First-principles data

zinc blende AlAs, (110) plane strained biaxially by -0.8%
functional: GW (G₀W₀@PBEsol)
calculated band gap: 1.89 eV
measured: unstrained AlAs (F-43m): band gap 2.16 eV (298 K)

HfTaN2 (R3m, #160)
functional: PET-MAD-S 1.6 (machine-learned potential)
mean atomic volume: 13.9 Å³/atom

cubic RbGeBr3
functional: DFT (r2SCAN)
mean atomic volume: 33.0 Å³/atom
measured: RbGeBr3 (Pna21): volume 34.80 Å³/atom (diffraction)

tetragonal PbTiO3, pressure: 8 GPa
functional: AM05
remark: doubtful
electron band mass: 0.64 m0

Fe3Ge2 (P-6m2)
functional: DFT (LDA)
magnetic moment per atom: 0.90 μ_B/atom
measured: Fe1.5Ge (alloy, Ni2In type, P63/mmc): saturation moment per atom 0.84 μB

LaIrGe (I41md, #109)
functional: DFT-PBEsol
DOS within ~0.2 eV of E_F: 0.540 states/eV per atom
VRH shear modulus G: 22.60 GPa
VRH Young's modulus: 63.70 GPa
single-crystal elastic constant C11: 156.4 GPa
single-crystal elastic constant C12: 70.58 GPa
single-crystal elastic constant C13: 109.7 GPa

Fe2CoNi (P4/mmm, #123)
functional: revTPSS
DOS within ~0.2 eV of E_F: 0.919 states/eV per atom
mean Fermi speed: 3.313 10⁵ m/s
spin polarization near E_F: -54.79 %
largest local magnetic moment (spin contribution): 2.538 μ_B

ordered Hf0.5Zr0.25Ti0.25O2 (Amm2, #38)
functional: DFT (LDA)
calculated lowest direct band-gap energy E_dir: 2.824 eV

ordered Cd0.5Zn0.5Te (P-4m2, #115)
functional: DFT (r2SCAN)
mean atomic volume: 31.5 Å³/atom

TaVH (Cm, #8)
functional: DFT-PBE
ΔH_f: -0.12 eV per atom

WMoSiN (Pmm2, #25)
functional: DFT-PBE
cell parameter a: 2.809 Å
unit-cell parameter b: 2.985 Å
lattice parameter c: 6.161 Å
density: 10.35 g/cc
mean nearest-neighbor separation: 2.275 Å

SnSi3 (P-4m2), +1.2% shear strain between [001] and [100]
functional: DFT-PBEsol
mean nearest-neighbor separation: 2.428 Å
shortest Si–X distance (X in the first shell): 2.385 Å
distance from Si to its farthest first-shell neighbor: 2.560 Å

BaCaMg4Bi4 (P2/m)
functional: hybrid DFT (HSE06)
calculated lowest direct band-gap energy E_dir: 0.969 eV

ordered BaZr0.5Ti0.5O3 (Pmm2, #25), pressure: 2 GPa
functional: DFT-PBEsol
distance from Ti to its farthest first-shell neighbor: 2.049 Å
dilatation ΔV/V: -1.286 %

BiSb3SeTe5 (Cm, #8), biaxially strained by -4.5% in the (100) plane, cell otherwise fixed
functional: PBE+D3(BJ)
strain-induced change in total energy: 43.94 meV atom⁻¹
average in-plane normal stress (+ tensile, − compressive): -5.407 GPa

ordered W0.5Mo0.5S2, 2D sheet, +2% equibiaxial in-plane strain
functional: PET-OMat-S (machine-learned potential)
min. optical phonon freq. at Γ (imag. as negative): 138.2 1/cm

Ti5Mo2C3N4 (Cm, #8), (001) plane strained biaxially by +3%
functional: MACE-MPA-0 (machine-learned potential)
mean atomic volume: 10.3 Å³/atom

GeTi3O8 (R3m)
functional: GFN1-xTB (tight binding)
remark: doubtful
hole effective mass (harmonic mean over directions): 2.326 m0

ThCr2Si2-type KNi2Se2 (I4/mmm, #139)
functional: DFT-PBE
DOS within ~0.2 eV of E_F: 1.196 states/eV per atom

PdCo (P-3m1, #164), biaxially strained by -3% in the (0001) plane, cell otherwise fixed
functional: DFT-PBE
remark: not the ground state; doubtful: the average over energy may be far from the value at the Fermi level itself, and can even change the other way
DOS within ~0.4 eV of E_F: 0.988 states/eV per atom

B2 AlRu (Pm-3m, #221)
functional: DFT-PBE
mean atomic volume: 13.5 Å³/atom
measured: volume 13.39 Å³/atom (diffraction)

Na2GeS3 (Cmc21, #36), keeping the Ag2GeS3 lattice
functional: DFT (LDA)
electron band mass: 0.35 m0

anatase TiO2 (I41/amd), -3% biaxial strain in the (100) plane
functional: HSEsol
calculated lowest direct band-gap energy E_dir: 3.985 eV
measured: unstrained TiO2 (anatase, I41/amd): smallest direct gap 3.98 eV (experiment quoted from earlier work)

Sb2SSeI2 (Pmn21, #31), (001) plane strained biaxially by -3%
functional: PBEsol+D3(BJ)
calculated lowest direct band-gap energy E_dir: 1.381 eV